Computed values

α-LiMgP; an optimally tuned hybrid; computed energy gap 2.57 eV; vs experiment: optical gap = 2.43 eV (taken as a direct gap, at an unstated temperature)
CuPd4O5 in C2/c, temperature: 300; Boltzmann equation in PET-MAD, on a structure that the potential relaxed and DFT didn't; coherence fraction κ_C/κ_L at 300 K (MLIP, BTE) 1.00 %; four-phonon scattering fraction for heat-carrying phonons at 300 K (BTE, MLIP) 9.0 %; κ-weighted median phonon MFP (MLIP, BTE, 300 K) 107.6 nm; 300 K lattice thermal conductivity (LTC) along a from the Peierls–Boltzmann equation using a machine-learned potential 30.28 W/(m·K); lattice thermal conductivity along the b axis at 300 K from the Boltzmann transport equation with a machine-learning potential 31.86 W/(m·K); lattice thermal conductivity along [001] at 300 K obtained by solving the BTE with MLIP force constants 35.93 W/(m·K)